orthorhombic TiVWN3 in No. 38 by PBE → calculated bandgap 0.0 eV
zinc-blende magnesium telluride(1 1 0) slab, 6.9 Å film by r2SCAN → E_vac − E_VBM 5.9 eV
wolframite-type scandium orthoniobate(0 0 1) slab in No. 13, 5.1 Å film by PBEsol → calculated minimum direct band gap 2.848 eV [measured: bulk ScNbO4 (monoclinic wolframite-type, P2/c): band gap = 4.8 eV (powder, UV-vis diffuse reflectance)]
Sb2SeTe2, neutral vacancy on the Te sublattice in a sheet, 35-atom cell by PBE+D3(BJ) (remark: doubtful) → E_vac − E_VBM 4.5 eV